Computed values

formula; space group; system; observed; method; remark; result
Lu12CoTa3O28; P1; -; -; DFT (r2SCAN); -; volume 12.5 Å^3/atom
tetragonal Li2SrP2; No. 139; -; -; DFT (r2SCAN); -; magnetization M 0.00 Bohr magnetons per atom
monoclinic Y3NiRh; No. 11; (100) facet, treated as non-magnetic; -; DFT (r2SCAN); -; work function Φ 3.10 eV
tetragonal Ba3Hf2O7; No. 139; (001) facet; -; DFT (r2SCAN); -; "VBM depth below vacuum (semi-local functional) 3.99 eV; E_vac − E_CBM (semilocal DFT) -0.21 eV"
trigonal Ba3Fe3Ge2NbO14; No. 150; -; -; r2SCANh; the magnetic order is undecided; magnetization M 0.22 Bohr magnetons per atom
triclinic Mg7CdZn24O32; No. 1; -; -; r2SCANh; -; volume 11.8 Å^3/atom
monoclinic LaMoO5; No. 14; (102) facet; -; DFT (r2SCAN); -; specific surface energy 0.52 J m-2
tetragonal MnCo5Ga4; No. 123; (103) facet; -; DFT (r2SCAN); -; specific surface energy 1.90 J m-2
tetragonal AgCuInGaTe4; No. 82; Fe interstitial; -; the study of a defect (r2SCAN+rVV10, against HSE06's band edges); -; "formation energy of the defect with the Fermi level at mid-gap, under growth conditions that favour it 2.05 eV; midgap interstitial formation energy E_form relative to the elemental phase 2.05 eV"
cubic Cr4Al13Si4; No. 216; -; -; DFT (r2SCAN); -; ΔH_f -0.12 eV atom⁻¹
monoclinic Ga2Ge2O7; No. 15; -; -; DFT (r2SCAN); -; magnetization M 0.00 Bohr magnetons per atom
Ca2Mn3O8; C2/m; -; ordered moment 2.5 μB (for Mn, 4 K, neutron powder diffraction); r2SCAN+U+rVV10; the magnetic order is undecided; "maximum atomic magnetic moment μ_max 2.63 μ_B; μ_0M_s 0.71 T; magnetic energy difference ΔE = E_other − E_FM (lowest-energy other order) 0.0 meV per magnetic atom"
hexagonal Ti3Pb; No. 194; -; -; DFT (r2SCAN); -; "density 7.66 g/cm³; energy above the convex hull of competing phases -8 meV atom⁻¹; E_coh per atom 4.36 eV atom⁻¹; total DOS at the Fermi energy 0.74 per eV per atom"
orthorhombic TaFeSi2; No. 71; (011) facet; -; DFT (r2SCAN); -; specific surface energy 2.31 J m-2
hexagonal Zr2TiN; No. 194; (0001) facet; -; DFT (r2SCAN); -; specific surface energy 2.10 J m-2
orthorhombic Ca2In; No. 62; -; -; RPBE; -; "ΔE_ads(CH3) at the RPBE level 0.19 eV; ΔE(*H) − ΔE(*CH3) (GGA-RPBE) -0.90 eV"
monoclinic ZrSnF6; No. 13; -; -; DFT (r2SCAN); -; theoretical direct gap E_g^dir 4.28 eV
tetragonal Si2BAs; No. 122; -; -; r2SCAN+rVV10; -; "theoretical direct gap E_g^dir 0.23 eV; bandgap calculated with spin–orbit coupling (SOC) 0.18 eV"
hexagonal CaYPd8B2; No. 191; -; -; DFT (r2SCAN); -; "density 8.73 g/cm³; energy above the convex hull of competing phases 43 meV atom⁻¹; E_coh per atom 4.89 eV atom⁻¹; total DOS at the Fermi energy 0.25 per eV per atom"
full-Heusler Ni2MnSn; -; (111) facet; -; DFT (r2SCAN); -; specific surface energy 1.61 J m-2
Cu3ZrSe3; R-3; -; -; r2SCAN+rVV10; -; ΔH_f -0.57 eV atom⁻¹
α-MnB2O4; -; (010) facet; -; r2SCAN+U; -; specific surface energy 1.06 J m-2
CsSnS3; P-1; (100) surface; -; DFT (r2SCAN); -; specific surface energy 0.21 J m-2
orthorhombic Pt2S3; No. 59; -; -; r2SCAN+rVV10; -; magnetization M 0.00 Bohr magnetons per atom